Computed values

| Crystal | Space group | Case | lab value | Method | Remark | Result |
|---|---|---|---|---|---|---|
| monoclinic Tl2ZrCl4IBr | Cm | biaxially strained by +1.5% in the (001) plane | - | vdW-DF3-opt1 | - | strain energy 1.204 meV/atom; average in-plane stress (tensile positive) 0.481 GPa |
| tetragonal YZrSn | P4/nmm | fixed YZrBi cell | - | PBEsol | without LO-TO splitting | top zone-centre optical mode 209 1/cm |
| ScPtPd2 | P4/mmm | - | - | mBEEF | - | density of states within about 0.2 eV of the Fermi energy 0.700 states/eV per atom; average Fermi velocity 3.770 10⁵ m/s |
| tetragonal CrNi2Ag | P4/mmm | at a pressure of 10 GPa | - | r2SCAN | - | lattice constant a 2.553 Å; lattice constant c 7.189 Å; mass density 9.824 g/cm³; mean NN distance 2.453 Å; minimum first-shell distance around Ag 2.553 Å; longest Ag–neighbour distance in the first coordination sphere 2.682 Å |
| monoclinic CsKO2 | C2/c | - | - | PBEsol | - | average electronic part of the relative permittivity 3.063; static refractive index n(0) averaged over directions 1.750 |
| tetragonal CuGa2PSe2 | I-4m2 | - | - | HSE06 | - | calculated band gap 1.28 eV |
| CaHgC4N4S4 | I-4 | - | - | rVV10 | doubtful: it includes the strain energy of another functional's geometry | enthalpy of formation -0.22 eV per atom |
| trigonal Al2BPAs2 | P3m1 | - | - | PBEsol | - | softest optical mode frequency at q = 0 (negative if unstable) 60.91 1/cm |
| NaLiAg2HfS4 | P-42m | - | - | AM05 | - | bulk modulus B 30 GPa |
| Sr2IrPtN2 | Pmmm | - | - | MS-B86bl | - | density of states within about 0.4 eV of the Fermi energy 0.298 states/eV per atom |
| monoclinic HgZnCdSe3 | Cc | -1% strain applied along the [010] axis | - | r2SCAN | - | calculated band gap 0.62 eV |
| trigonal BeZn3Te4 | P3m1 | - | - | SevenNet-0 (machine-learned potential) | - | volume 27.8 Å³ per atom |
| MgWO4 | Cmcm | - | MgWO4 (P2/c): band gap 4.95 eV (77 K, excitation threshold of thermally stimulated luminescence) | PBEsol+U | - | calculated smallest direct gap 4.777 eV |
| HgPb2Cl4 | C2/m | - | - | HSE06 | - | electron band mass 0.33 mₑ |
| CsCl-type YAg | - | - | - | r²SCAN+D3(BJ) | - | density of states within about 0.2 eV of the Fermi energy 0.575 states/eV per atom; average Fermi velocity 6.231 10⁵ m/s; unscreened plasma energy averaged over polarisation directions 5.148 eV; bulk resistivity × MFP, directional mean 12.41 10⁻¹⁶ Ω m² |
| rhombohedral In2GaAlAs4 | R3m | - | - | r2SCAN | - | volume 25.6 Å³ per atom |
| trigonal RbCu3SSe | P3m1 | fixed CsCu3SSe cell | - | HSE03 | - | calculated smallest direct gap 2.749 eV |
| monoclinic MgGa2Se2Te2 | C2 | - | - | PBEsol | - | hole effective mass (harmonic mean over directions) 0.268 mₑ; Voigt–Reuss–Hill shear modulus 17.22 GPa; aggregate Young's modulus Y (VRH) 43.99 GPa; highest Γ-point phonon frequency of the simulation cell 266.2 1/cm; ν (Hill average) 0.277; longitudinal sound velocity vl (polycrystalline) 3.393 km s⁻¹ |
| Cu2GaAlSeS3 | P1 | - | - | LDA | - | volume 18.5 Å³ per atom |
| vacancy-ordered double perovskite Cs2TiCl6 | - | - | - | DD-r²SCANH | - | calculated smallest direct gap 5.153 eV |
| rock-salt TaC | Fm-3m | +3% strain applied along the [111] axis | - | HSE06 | - | calculated band gap 0.00 eV |
| trigonal SrPtSeO6 | P312 | - | - | BEEF-vdW | - | enthalpy of formation -1.24 eV per atom |
| LaHfAu2Ga2 | P-6m2 | - | - | HSE03 | - | calculated band gap 0.00 eV |
| CdGa4Bi4Se | R3m | on the lattice of CdGa4Sb4Se | - | HISS | - | calculated band gap 0.00 eV |